monoclinic NiS4 (P2/m) by HSE06+D3 → average volume per atom 17 Å3/atom
tetragonal Ti3W15In2 (P4/mmm), without spin polarization by DFT-r2SCAN → average volume per atom 16 Å3/atom
tetragonal NiSb2O4 (P42/mbc) by DFT-r2SCAN → average volume per atom 15 Å3/atom [observed: volume = 14.79 Å³/atom (diffraction)]
monoclinic BaBi2O4 (P21/m) by DFT-r2SCAN → average volume per atom 19 Å3/atom
tetragonal KAgCuSe2 (I-4m2) by DFT-r2SCAN → average volume per atom 23 Å3/atom
Fe5F12 (C2/m) by DFT-PBE → average volume per atom 13 Å3/atom
Na2HgSnS4 (Pmn21) by DFT-r2SCAN → average volume per atom 27 Å3/atom
LiHgMoF6 (P-31c) by r2SCAN+U → average volume per atom 13 Å3/atom
TlAgO2 (R-3m) by DFT-r2SCAN → average volume per atom 16 Å3/atom
ThAu2 (P6/mmm) by DFT-PBE → average volume per atom 23 Å3/atom [observed: volume = 22.06 Å³/atom (diffraction)]
monoclinic AgCrO2 (silver chromium dioxide) (C2/m) by DFT-PBEsol → average volume per atom 12 Å3/atom [observed: AgCrO2 (R-3m): volume = 11.90 Å³/atom (diffraction)]
rhombohedral NiMnFe2O6 (R3) by r2SCAN+U → average volume per atom 10 Å3/atom